Calculated properties

Within r²SCAN, ordered Si₀.₅Sn₀.₅ (F-43m) (+0.75% biaxial strain in the (111) plane) (remark: without LO-TO splitting) is found to have a highest-frequency Γ mode without LO–TO splitting of 347 cm⁻¹.
Within PBEsol, Sb2O3 (Pccn) (-2.25% uniaxial strain along [001]) (remark: without LO-TO splitting) is found to have a highest-frequency Γ mode without LO–TO splitting of 654 cm⁻¹. Experiment gives unstrained Sb2O3 (Pccn) a highest zone-centre phonon of 683 cm⁻¹ (by Raman scattering).